First-principles data

r²SCAN+U+rVV10 predicts that nickel orthosilicate olivine has a density of 4.94 g/cm³ and an energy relative to the most stable decomposition products of 10 meV per atom. When it is measured, the density is 4.933 g/cm³ (olivine, single crystal, 298 K).
r²SCAN+rVV10 predicts that the (110) surface of Pb2BiAsTe2 (C2/c) has an E_surf of 0.45 J m⁻².
DFT-HSE06 gives hexagonal scandium oxysulfide (Sc2O2S) (P63/mmc) a calculated minimum direct band gap of 3.76 eV, a density of 3.80 g/cm³ and an energy relative to the most stable decomposition products of -24 meV per atom.
DFT-r2SCAN gives monoclinic Bi3WO7 (C2) a V/N of 14.8 Å³/atom.
DFT-HSE06 gives orthorhombic Bi2MoO6 (Aea2) an E_f of -1.54 eV atom⁻¹.
DFT-r2SCAN predicts that tetragonal Cu2BeSiSe4 (001) (I-42m) has an E_surf of 0.51 J m⁻².
DFT-r2SCAN gives tetragonal V54C (P4/mmm) (NM calculation) a density of 6.34 g/cm³, an E_coh of 4.74 eV atom⁻¹ and a total DOS at the Fermi energy of 1.535 per eV per atom.
DFT-r2SCAN predicts that orthorhombic YNiSi2 (131) (Cmcm) (NM calculation) has a work function φ of 4.04 eV.
DFT-r2SCAN predicts that trigonal CaMg2Bi2 (10-11) (P-3m1) has an ionization energy of 3.95 eV.
the RPA on the bulk modulus (on r²SCAN's orbitals) predicts that rhombohedral TiTaC2 (R-3m) has a random phase approximation (RPA) bulk modulus B of 295 GPa.
the study of doping limits (r²SCAN, against HSE06's band edges) gives orthorhombic Cu8GeSe6 (Pmn21) a CBM energy minus n-type Fermi-level pinning energy of 0.61 eV.
DFT-r2SCAN predicts that orthorhombic cesium tin iodide (CsSnI3) (Pnma) has an E_f of -1.07 eV atom⁻¹.
DFT-r2SCAN gives Sc2CuGe (P21/m) a largest atomic magnetic moment of 0.21 Bohr magnetons, a saturation magnetic polarisation Js of 0.13 T, an abs((N_↑ − N_↓)/(N_↑ + N_↓)) at EF of 40 % and an energy by which FM order is favored over the best competing order of 11 meV per magnetic atom.
DFT-r2SCAN predicts that orthorhombic IrCuAl2 (Cmme) has a magnetic moment per atom of 0.00 μB/atom.
DFT-r2SCAN gives monoclinic potassium trivanadate (KV3O8) (P21/m) a V/N of 13.3 Å³/atom.
DFT-HSE06 predicts that TmNiSb (F-43m) (remark: 4f levels left out) has a calculated energy gap of 0.41 eV. Experimentally, TmNiSb (F-43m) has a band gap of 0.26 eV (polycrystal, 97% dense, Arrhenius fit of the intrinsic resistivity above 750 K).
r²SCAN+rVV10 gives tetragonal CsPb2Cl5 a bulk modulus B of 21 GPa. Experimentally, it has a bulk modulus of 13.1 GPa (tetragonal layered, single crystal, 300 K, high-pressure single-crystal X-ray diffraction).
DFT-r2SCAN gives V2Cr2C3 (C2/m) a V/N of 9.8 Å³/atom.
DFT-r2SCAN predicts that Fe3Co4Al (P4/mmm) has a largest atomic magnetic moment of 3.07 Bohr magnetons, a saturation magnetic polarisation Js of 1.90 T, an abs((N_↑ − N_↓)/(N_↑ + N_↓)) at EF of 74 % and an energy by which FM order is favored over the best competing order of 250 meV per magnetic atom.
DD-RSH-CAM with spin-orbit coupling gives rhombohedral As2Te2S (R-3m) a calculated DD-RSH-CAM Eg(min. direct) − Eg(fundamental) of 0.00 eV.
r²SCANh gives orthorhombic Rb4AuI3 (Cmmm) a calculated energy gap of 4.07 eV.
r²SCAN+rVV10 predicts that orthorhombic AgGaTeSe (I212121) has a density of 5.85 g/cm³, an energy relative to the most stable decomposition products of 14 meV per atom and an E_coh of 3.23 eV atom⁻¹.
DFT-r2SCAN gives the neutral Cu vacancy in monoclinic Cu2HgSiSe3S (Cm) a net moment change per monovacancy (ΔM_vac) of 0.00 Bohr magnetons.
r²SCAN+rVV10 predicts that orthorhombic Mg2CdS3 (Cmc21) has a density of 3.06 g/cm³, an energy relative to the most stable decomposition products of 33 meV per atom and an E_coh of 3.73 eV atom⁻¹.
DFT-r2SCAN predicts that hexagonal Zr5Sn3B (P63/mcm) has a V/N of 20.5 Å³/atom.
DFT-r2SCAN predicts that tetragonal Cd2AuAlS4 (I-42m) has an E_f of -0.77 eV atom⁻¹.
DFT-r2SCAN gives monoclinic CaY3Ti4O12 (Pm) a bulk modulus B of 192 GPa.
DFT-r2SCAN gives triclinic Y4Zr3O12 (P-1) an electron polaron level depth (E_CBM − ε_pol) of 1.52 eV, a self-trapping energy EST for electrons of 0.49 eV and an E_CBM − E_level for an electron self-trapped on zirconium of 1.52 eV.
DFT-r2SCAN gives orthorhombic CuGaTeS (102) (I212121) (remark: on (102), C next to Ga, H to Ga and S) a dissociative adsorption barrier of gas-phase CH4 (r2SCAN) of 1.682 eV, a CH4 dissociation barrier relative to the adsorbed molecule at the r2SCAN level of 1.77 eV and a CH4 dissociation TS energy (r2SCAN) of 1.68 eV.
DFT-r2SCAN predicts that tetragonal ZrTaSi (I4/mmm) has an E_f of -0.76 eV atom⁻¹.
DFT-r2SCAN predicts that ZnBe3Te4 (I-42m) has a magnetic moment per atom of 0.00 μB/atom.
r²SCAN+rVV10 gives AgScSe2 (P3m1) an E_f of -1.25 eV atom⁻¹.